With DFT-PBEsol, we obtain for a neutral O vacancy (next to 3 Al and 1 Mg) in MgAl2O4 (space group Imma) (28-atom cell) an average displacement of first-nearest-neighbor atoms away from the defect site of -0.019 Å and a largest displacement of a host atom of 0.098 Å. With DFT-HSE06, we obtain for the (100) facet of argutite (germanium oxide) (8.9 Å thick) a computed E_g^dir of 3.701 eV. When bulk GeO2 (rutile, P42/mnm) is measured, the band gap is 4.6 eV (single crystal, spectroscopic ellipsometry). Calculations on La5Sn3I (space group P63/mcm) with DFT-r2SCAN yield a lattice parameter a of 9.789 Å, a unit-cell edge length c of 7.155 Å, a ρ of 6.586 g cm⁻³, a mean nearest-neighbour (NN) spacing of 3.332 Å and an average bond length from I to its 8 closest atoms of 3.328 Å. Measurements on it find a = 9.673, c = 6.987 Å (diffraction). Calculations on the (11-20) surface of GaAl2Sb3 (space group P3m1) (6.5 Å film) with DFT-PBE (remark: doubtful: it includes the strain energy of another functional's geometry) yield a surface energy σ of 0.5 J/m². Calculations on the (010) facet of orthorhombic nickel germanide (7.0 Å thick) with DFT-r2SCAN yield an electronic density of states near the Fermi level (within about 0.4 eV) of 0.519 states/eV per atom. With GLLB-SC, we obtain for MgPb4SnSe4S2 (space group P2/m) a m_h* (harmonic average over directions) of 0.114 m₀. With PET-OMat-S (machine-learned potential), we obtain for Ni₂GeSi (space group Pmn2₁, no. 31) a volume of 13 Å3/atom. Calculations on Cd2H3F (space group Pn-3m) with PET-MAD-S 1.6 (machine-learned potential) yield a formation energy from the elements of -0.2 eV atom⁻¹. Calculations on CdZn₃Se₄ (space group P4̄3m, no. 215) with PET-OMat-S (machine-learned potential) yield a formation energy from the elements of -0.7 eV atom⁻¹. With HSE06@PBE, we obtain for thortveitite-type indium disilicate a computed band gap of 4.7 eV. With HSE06@PBE, we obtain for an isolated sheet of In₅GaSe₄S₂ (space group Cm, no. 8) (1-layer) a computed band gap of 2.3 eV. With DFT-PBEsol, we obtain for NaLi₃Al₄O₈ (space group C2, no. 5) a ρ of 2.622 g cm⁻³, a mean nearest-neighbour (NN) spacing of 1.831 Å, a lattice parameter a of 7.272 Å, a cell parameter along the b axis of 7.508 Å, a unit-cell edge length c of 6.491 Å and an angle between the a and c axes of the conventional cell of 90.31 degrees.